Computed values

When MnMgOTe (Pm) is calculated with r²SCAN (remark: doubtful: it includes the strain energy of another functional's geometry), the formation energy is -1.2 eV per atom.

When niobium diboride (P6/mmm) (fixed ZrB2 cell) is calculated with PET-OMAD-S (machine-learned potential) (remark: without LO-TO splitting), the highest zone-center phonon frequency is 687 cm⁻¹.

When BC2N (P2221) (at 2 GPa) is calculated with vdW-DF2, the volume is 6 Å³ per atom.

When MnNaK3Cl6 (R-3c) (magnetic moments reversed on every other (0001) plane) is calculated with LDA, the calculated smallest direct gap is 1.845 eV.

We ran GGA-PBE on ordered Sn0.5Ge0.5S2 (Cmmm) and found that its formation energy is -0.1 eV per atom.

We ran MACE-MPA-0 (machine-learned potential) on Pt2TiSc (Amm2) and found that its bulk modulus is 147 GPa.

When Nb2BiKO6 (P4/mmm) is calculated with GGA-PBE, the density of states within about 0.2 eV of the Fermi level is 0.436 states/eV per atom.

We ran rVV10 on CrFeRh2 (I4/mmm) (remark: doubtful: it includes the strain energy of another functional's geometry) and found that its formation energy is 0.0 eV per atom.

When KAgO (I4/mmm) is calculated with r²SCAN, the mean electron effective mass is 0.62 electron masses.

We ran RPBE on ordered EuCd0.5Zn0.5 (P4/mmm) (at 1 GPa) and found that its calculated band gap is 0.0 eV.

When WC-type molybdenum phosphide is calculated with GGA-PBEsol, the volume is 14 Å³ per atom. In the lab, it shows a volume of 14.35 Å³/atom (diffraction).

We ran LDA on CaPbTi2O6 (P4/mmm) and found that its calculated smallest direct gap is 1.955 eV.

We ran PET-OMat-S+D3(BJ) (machine-learned potential) on Ga3InTeSe3 (P3m1) and found that its volume is 27 Å³ per atom.

When MoHfN2 (Imm2) is calculated with PET-OMat-S (machine-learned potential) (remark: without LO-TO splitting), the highest zone-center phonon frequency is 575 cm⁻¹.

When InAuO (P4/mmm) is calculated with RPBE, the formation energy is 0.0 eV per atom.

We ran GGA-PBEsol on zinc sulfide (P42/mnm) and found that its shear modulus (Hill average) is 17.02 GPa, its Young's modulus (Hill average) is 47.32 GPa, its elastic constant C11 is 77.00 GPa, its elastic constant C12 is 69.99 GPa and its elastic constant C13 is 55.90 GPa. In experiments on ZnS (phase not stated), the Young's modulus is 74 GPa (CVD). In experiments on ZnS (β, F-43m), the shear modulus is 31.2 GPa.